Computed values

[DFT (PBEsol)] ZrFe6Ge6 (space group P6/mmm, No. 191): unit-cell parameter a = 4.971 Å, unit cell dimension c = 7.963 Å, D_calc = 8.400 g/cm3, average nearest-neighbor distance = 2.483 Å, mean nearest-neighbour (NN) distance of germanium for a coordination number of 6 = 2.496 Å; vs experimental value: a = 5.065, c = 8.057 Å (powder X-ray diffraction)
[DFT (PBE)] AgAl3 (space group P4/mmm), Ga substituting for Al (next to 4 Ag and 8 Al), under -1% of biaxial strain in the (001) plane, 1 in 24: unit-cell parameter a = 2.860 Å, unit cell dimension c = 8.078 Å, average distance from the impurity site to the 12 nearest atoms = 2.871 Å, relative change in mean atomic volume = 0.140 %
[DFT (PBEsol)] WReO6 (space group P4/mmm, No. 123), Nb_Re, 1 in 4: unit-cell parameter a = 5.378 Å, unit cell dimension c = 3.807 Å, average distance from the impurity site to the 6 nearest atoms = 1.953 Å, relative change in mean atomic volume = 1.338 %
[DFT (PBEsol)] t-HfO2, F_O, under +0.5% of biaxial strain in the (001) plane, 25% F: unit-cell parameter a = 3.570 Å, unit cell dimension c = 5.158 Å, average distance from the impurity site to the 2 nearest atoms = 2.244 Å, relative change in mean atomic volume = 0.736 %
[DFT (PBE)] wurtzite InN (space group P63mc), C substituting for N, 25% C: unit-cell parameter a = 3.577 Å, unit cell dimension c = 5.917 Å, average distance from the impurity site to the 4 nearest atoms = 2.231 Å, relative change in mean atomic volume = 1.861 %
[rVV10] H4FeMnO4 (space group P2/m, No. 10), Cu_Mn, 1 in 4 (remark: not the ground state): unit-cell parameter a = 4.583 Å, b-axis lattice constant = 3.278 Å, unit cell dimension c = 5.784 Å, average distance from the impurity site to the 6 nearest atoms = 2.234 Å, relative change in mean atomic volume = -0.938 %
[DFT (PBE)] BeZn3O4 (space group Cm, No. 8): unit-cell parameter a = 11.52 Å, b-axis lattice constant = 3.125 Å, unit cell dimension c = 5.453 Å, angle between the a and c axes of the conventional cell = 117.2 °
[DFT (PBEsol)] NbWO4 (space group P-421m): unit-cell parameter a = 4.921 Å, unit cell dimension c = 5.621 Å, D_calc = 8.313 g/cm3, average nearest-neighbor distance = 1.992 Å, smallest interatomic separation = 1.941 Å
[DFT (PBE)] Ba2SnTiO6 (space group Fm-3m, No. 225): unit-cell parameter a = 8.187 Å, D_calc = 6.502 g/cm3, average nearest-neighbor distance = 2.185 Å, mean nearest-neighbour (NN) distance of barium for a coordination number of 12 = 2.895 Å
[DFT-LDA] ordered Sn0.5Ge0.25Si0.25 (space group Pmm2, No. 25), As_Sn (next to 2 Ge and 2 Sn), under +0.5% of biaxial strain in the (001) plane ({001} on the underlying tetragonal axes), 25% As: unit-cell parameter a = 4.213 Å, b-axis lattice constant = 4.266 Å, unit cell dimension c = 5.815 Å, average distance from the impurity site to the 4 nearest atoms = 2.584 Å, relative change in mean atomic volume = -3.091 %
[r2SCAN meta-GGA] ZrNbF6 (space group Fm-3m): unit-cell parameter a = 8.314 Å
[DFT (PBEsol)] Ge7Si (space group C2/m): unit-cell parameter a = 11.28 Å, b-axis lattice constant = 7.994 Å, unit cell dimension c = 8.003 Å, angle between the a and c axes of the conventional cell = 90.00 °
[DFT (PBE)] MoSiC2 (space group P63mc): unit-cell parameter a = 3.113 Å, unit cell dimension c = 11.18 Å, D_calc = 5.237 g/cm3, average nearest-neighbor distance = 1.937 Å, smallest interatomic separation = 1.885 Å
[r2SCAN meta-GGA] ScCu2GaO4 (space group P-3m1), Cd substituting for Ga, 1 in 4: unit-cell parameter a = 3.153 Å, unit cell dimension c = 11.37 Å, average distance from the impurity site to the 6 nearest atoms = 2.244 Å, relative change in mean atomic volume = 3.661 %
[rev-vdW-DF2] GeBiSbTe4 (space group R3m, No. 160): unit-cell parameter a = 4.314 Å, unit cell dimension c = 41.56 Å, D_calc = 6.794 g/cm3, average nearest-neighbor distance = 3.011 Å, avg. interlayer spacing = 13.85 Å
[r2SCAN meta-GGA] In3Ga3PAs5 (space group Pmm2, No. 25), Sn_In (next to 2 As and 2 P), 1 in 6: unit-cell parameter a = 4.139 Å, b-axis lattice constant = 12.52 Å, unit cell dimension c = 5.895 Å, average distance from the impurity site to the 4 nearest atoms = 2.619 Å, relative change in mean atomic volume = 1.768 %
[DFT-LDA] Y2CoGa8 (space group Cmmm, No. 65), Al_Ga (site 3 of 3), 1 in 24: unit-cell parameter a = 5.831 Å, b-axis lattice constant = 5.846 Å, unit cell dimension c = 10.83 Å, average distance from the impurity site to the 12 nearest atoms = 2.918 Å, relative change in mean atomic volume = 0.042 %
[DFT (PBEsol)] CrSi2 (space group I4/mmm, No. 139), Re_Cr, 1 in 9: unit-cell parameter a = 3.071 Å, unit cell dimension c = 7.494 Å, average distance from the impurity site to the 10 nearest atoms = 2.536 Å, relative change in mean atomic volume = 1.446 %
[rev-vdW-DF2] GeSb2Se2Te2 (space group R3m, No. 160), Ga_Ge, 1 in 4: unit-cell parameter a = 4.159 Å, unit cell dimension c = 39.81 Å, average distance from the impurity site to the 6 nearest atoms = 2.972 Å, relative change in mean atomic volume = -0.330 %
[DFT (PBEsol)] LiAlS2 (space group P3m1): unit-cell parameter a = 3.764 Å, unit cell dimension c = 6.411 Å, D_calc = 2.070 g/cm3, average nearest-neighbor distance = 2.234 Å, smallest interatomic separation = 2.131 Å
[DFT (PBE)] NiAs-type ZrTe (space group P63/mmc, No. 194): unit-cell parameter a = 3.737 Å, unit cell dimension c = 7.915 Å, D_calc = 7.593 g/cm3, average nearest-neighbor distance = 2.927 Å, smallest interatomic separation = 2.927 Å; vs experimental value: a = 3.962, c = 6.693 Å (diffraction)
[DFT (PBE)] Cs2Se3 (space group Cmc21, No. 36): unit-cell parameter a = 8.097 Å, b-axis lattice constant = 11.78 Å, unit cell dimension c = 8.479 Å, D_calc = 4.128 g/cm3, average nearest-neighbor distance = 2.887 Å, smallest interatomic separation = 2.404 Å; vs experimental value: a = 8.015, b = 11.406, c = 8.282 Å (diffraction, on the paper's own axes)
[DFT (PBEsol)] Hf2TiC3 (space group Immm, No. 71), N_C (site 1 of 2), 16.7% N: unit-cell parameter a = 3.185 Å, b-axis lattice constant = 4.497 Å, unit cell dimension c = 9.536 Å, average distance from the impurity site to the 6 nearest atoms = 2.252 Å, relative change in mean atomic volume = -1.018 %
[r2SCAN meta-GGA] Al4N3P (space group P-43m, No. 215): unit-cell parameter a = 4.654 Å